| Compound | Symmetry | System | experimental value | Functional | Result |
|---|---|---|---|---|---|
| CrTa<sub>2</sub>O<sub>8</sub>(100) surface | #62 | no spin | - | DFT-r2SCAN | E<sub>vac</sub> − E<sub>VBM</sub> 7.82 eV |
| LiMgCl3 | R3c | ion: Mn2+ | - | a hybrid's calculation of manganese's light (HSE06 ΔSCF on r2SCAN+U's structure, scaled to measurement) | E<sub>em</sub>(Mn²⁺) 2.09 eV |
| BaCu<sub>6</sub>Si<sub>2</sub> | #63 | - | - | DFT-r2SCAN | E<sub>form</sub> -0.13 eV per atom |
| LaBi<sub>4</sub>Ni<sub>2</sub>O<sub>4</sub> | #139 | - | - | r2SCAN+rVV10 | atomic volume 19.0 Å^3/atom |
| cubic CrN | - | - | ordered moment = 2.4 μB (for Cr, in the orthorhombic phase below the Néel point, by neutron diffraction) | r2SCAN+rVV10 | largest atomic magnetic moment 2.31 μ_B; magnetization 0.00 T; energy of the lowest non-ferromagnetic order relative to the ferromagnetic state -258 meV per magnetic atom |
| Nb<sub>4</sub>Al(013) surface | #69 | - | - | DFT-r2SCAN | electron work function 3.70 eV |
| Gd<sub>2</sub>Ti<sub>2</sub>O<sub>5</sub>S<sub>2</sub> | #139 | - | - | DFT-r2SCAN | atomic volume 15.1 Å^3/atom |
| Rb<sub>3</sub>Ba<sub>10</sub>Cu<sub>2</sub>Nb<sub>15</sub>O<sub>50</sub> | #6 | - | - | DFT-r2SCAN | bulk elastic modulus 83 GPa |
| CuAg<sub>5</sub> | #12 | - | - | DFT-r2SCAN | G-modulus 30 GPa; tensile modulus 82 GPa |
| La<sub>4</sub>Be<sub>2</sub>Al<sub>2</sub>O<sub>11</sub>(20-1) surface | #5 | - | - | DFT-r2SCAN | surface energy 1.12 J/m² |
| Sr<sub>3</sub>Ge<sub>2</sub> | #127 | - | - | DFT-r2SCAN | mass density 4.20 g/cm³; formation energy ΔE<sub>cp</sub> relative to the most competing phases 90 meV per atom; atomization energy per atom 3.22 eV per atom; DOS at E<sub>F</sub> 0.76 per eV per atom |
| GeSbAsTe<sub>5</sub> | #62 | - | - | r2SCAN+rVV10 | mass density 5.72 g/cm³; formation energy ΔE<sub>cp</sub> relative to the most competing phases 80 meV per atom; atomization energy per atom 2.79 eV per atom; DOS at E<sub>F</sub> 0.04 per eV per atom |